r²SCAN+rVV10 predicts that Tl4V2O7 (space group P63mc) has a cell volume per atom of 18.8 A^3/atom. As measured, Tl4V2O7 (P-3m1) has a volume of 18.17 Å³/atom (293 K, diffraction).
r²SCAN+rVV10 gives cubic Cs2LiBiBr6 (space group Fm-3m, no. 225) a cell volume per atom of 33.9 A^3/atom.
DFT-r2SCAN gives monoclinic NaSr3Mg4Rh2 (space group Pm, no. 6) a cell volume per atom of 29.6 A^3/atom.
DFT-r2SCAN predicts that TlPbSe2 (space group P4/mmm) has a cell volume per atom of 28.5 A^3/atom.
DFT-PBEsol gives rhombohedral RaSr2Ca (space group R-3m, no. 166) a cell volume per atom of 52.0 A^3/atom.
r²SCAN+rVV10 gives tetragonal AgIF4 (space group I4/mcm, no. 140) a cell volume per atom of 16.1 A^3/atom.
DFT-r2SCAN predicts that rhombohedral Tl2Hg(SeO3)2 (space group R-3m, no. 166) has a cell volume per atom of 17.4 A^3/atom.
DFT-PBEsol predicts that tetragonal KRh2P2 (space group I4/mmm, no. 139) has a cell volume per atom of 19.4 A^3/atom. When it is measured, the volume is 19.59 Å³/atom (diffraction).
DFT-r2SCAN gives cubic Lu3MgPd4 (space group Im-3m, no. 229) a cell volume per atom of 19.0 A^3/atom.
r²SCAN+rVV10 gives monoclinic V2OBr4 (space group C2/m, no. 12) a cell volume per atom of 21.7 A^3/atom.
DFT-r2SCAN predicts that tetragonal Ni4P (space group P-42_1c, no. 114) has a cell volume per atom of 10.8 A^3/atom.
DFT-r2SCAN predicts that rhombohedral Ba4Mg3Sn20 (space group R3m, no. 160) has a cell volume per atom of 33.6 A^3/atom.